According to HSE06, Ca3Sn2Se2S3 [I4/mmm] has a calculated band gap of 0.2 eV.
According to HSE06, half-Heusler HfCoSb has a calculated band gap of 1.5 eV.
According to HSE06, CaMgNiH4 [P213] has a calculated band gap of 2.9 eV.
At the HSE06 level, Li₂HfN₂ [P3̄m1, trigonal] shows a calculated band gap of 2.9 eV.
According to HSE06, CsCuTe [Cmcm] has a calculated band gap of 2.7 eV.
According to r²SCAN, ZrNbGe [P4/nmm, tetragonal] has a calculated band gap of 0.0 eV.
At the r²SCAN level, KSr₂La₂BiCu₃O₁₀ [P1̄, triclinic] shows a calculated band gap of 0.1 eV.
At the HSE06 level, PdS₂ [Fd3̄m, cubic] shows a calculated band gap of 1.2 eV. In the lab, PdS2 (Pbca) shows a band gap of 0.8 eV (powder, upper end of quoted experimental range 0.7-0.8 eV).
At the HSE06 level, Hg₂SiTe₄ [I4̄, tetragonal] shows a calculated band gap of 1.3 eV.
According to HSE06, NiFe2O4 [Imma] has a calculated band gap of 2.3 eV.
According to HSE06, K₂Mo₂O₇ [C2/m, monoclinic] has a calculated band gap of 5.5 eV.
According to r²SCAN+rVV10, BaLa4Y3Sb3Te5 [P4/mmm] has a calculated band gap of 0.0 eV.